Calculated properties

crystal; symmetry; system; functional; result; observed
hafnium orthosilicate; I-4m2; -; GGA-PBEsol; elastic-constant Debye temperature T_D 307.1 K; -
PdAuNiSn₂; P3m1; -; PET-OMat-S (machine-learned potential); volume per atom 18.9 A^3/atom; -
ilmenite-type magnesium metatitanate; -; uniaxially strained by -3.6% along [1-100]; GGA-PBEsol; volume per atom 10.1 A^3/atom; unstrained MgTiO3 (R-3): volume = 10.25 Å³/atom (diffraction)
ZrSiO4; I41/amd; -1% biaxial strain in the (110) plane; r2SCAN meta-GGA; "lowest Γ-point phonon frequency excluding acoustic modes (imaginary reported as negative) 131.1 cm⁻¹; isotropic average of the lattice thermal conductivity tensor at 300 K 23.49 W/mK; phonon thermal conductivity perpendicular to the c-axis at 300 K 22.12 W/mK; c-axis lattice thermal conductivity at 300 K 26.22 W/mK; mean κ_lat of the monoisotopic crystal at T = 300 K 23.98 W/mK"; unstrained ZrSiO4 (zircon, I41/amd): thermal conductivity = 5.1 W/(m K) (298 K), thermal conductivity = 0.0401 W/(cm K) (single crystal, in the basal plane, 318.7 K, natural crystal with some impurity), thermal conductivity = 4.05 W/(m K) (single crystal, along c, 311 K, natural mineral, high vacuum apparatus)
cubic perovskite BaFeO₃; -; -; DFT-LDA; volume per atom 11.5 A^3/atom; BaFeO3 (R3m): volume = 13.08 Å³/atom (293 K, diffraction)
LaRu₂Si₂N; I4/mmm; uniaxially strained by -3% along [110]; r2SCAN meta-GGA; "lattice parameter a 4.049 Å; lattice constant c 11.59 Å; density 7.189 g/cc; mean nearest-neighbour (NN) spacing 2.117 Å; smallest first-neighbour distance of silicon 1.740 Å; d_max from Si to its first coordination shell 1.740 Å"; -
ScAsO₃; R3m; -; HSE06+BSE; "lowest direct exciton binding energy 0.879 eV; spectral position of the lowest-energy bright exciton 5.106 eV; real part of the complex refractive index at 589 nm with excitonic effects 2.075"; -
GaAl₃P₂Sb₂; R3m; [11-20]–[1-100] shear strain: +1.2%; HSE06 hybrid DFT; calculated E_g 0.49 eV; -
ordered As₀.₅P₁.₅Bi; Cm; -; rVV10; E_f 0.13 eV per atom; -
LaGaF₆; R-3; -; GGA-PBEsol; "polycrystalline shear modulus in the Voigt-Reuss-Hill approximation 13.48 GPa; VRH Young's modulus 21.55 GPa; C11 23.45 GPa; C12 -16.73 GPa; C13 3.34 GPa"; -
K₃Ga₃S₃Te₂Se; P31m; -; r²SCAN+D3(BJ); E_f -0.22 eV per atom; -
Mo₂RuCu; Fm-3m; -; HSE06 hybrid DFT; lowest Γ-point phonon frequency excluding acoustic modes (imaginary reported as negative) -144.0 cm⁻¹; -